CdCl2-type cobalt chloride, +0.8% axial strain in the [112̄0] direction by LDA+U => net spin moment 1.00 μB/atom
CrMoC₂ (R3̄m) by rSCAN => net spin moment 0.50 μB/atom
NiCr₃C₄ (Pmmm) by GGA-PBEsol => net spin moment 0.47 μB/atom
trichromium silicide (Fm3̄m) by LDA (remark: doubtful) => net spin moment 0.29 μB/atom
Fe6Co (C2/m), +0.8% biaxial strain in the (001) plane by GGA-PBE => net spin moment 2.34 μB/atom
Fe₈Co₇Pt (P4/mmm) by WC => net spin moment 2.16 μB/atom
Ba2RuPbO6 (P4/mmm), +2.4% uniaxial strain along [100] by GGA-PBEsol => net spin moment 0.28 μB/atom
Sr₄VO₆ (R3̄c) by PBE+U => net spin moment 0.00 μB/atom
Na₂MgFeF₇ (Imma) by PBE+U => net spin moment 0.46 μB/atom
KCrSe₂ (R3̄m), (0001) biaxial strain, ε∥ = +1.5%, ε⊥ = 0 by GGA-PBE => net spin moment 0.75 μB/atom [lab value: unstrained KCrSe2 (R-3m): saturation moment per atom 0.6825 μB (in a saturating field, 2 K, vibrating-sample magnetometry)]
TiMoAl4 (F222) by GGA-PBE => net spin moment 0.16 μB/atom
CoNiSi (F4̄3m) by WC => net spin moment 0.53 μB/atom
Li₂Co₂Ge₂O₇ (Ama2) by PBE+U => net spin moment 0.00 μB/atom
LaScFe₄ (F4̄3m), +1% axial strain in the [001] direction by GGA-PBEsol => net spin moment 1.13 μB/atom
CoAgAl₂ (P4/mmm) by GGA-PBE (remark: not the ground state) => net spin moment 0.15 μB/atom
Ce₂RuAlO₆ (P4/mmm), 10 GPa by GGA-PBEsol => net spin moment 0.12 μB/atom